La3Cu4P4O2 (I4/mmm): theory against experiment

### Lattice constant a
| source | value | notes |
|---|---|---|
| r2SCAN | 4.04 Å | calculated |
| lab | 4.033 Å | - |

### Lattice constant c
| source | value | notes |
|---|---|---|
| r2SCAN | 26.93 Å | calculated |
| lab | 26.765 Å | X-ray diffraction |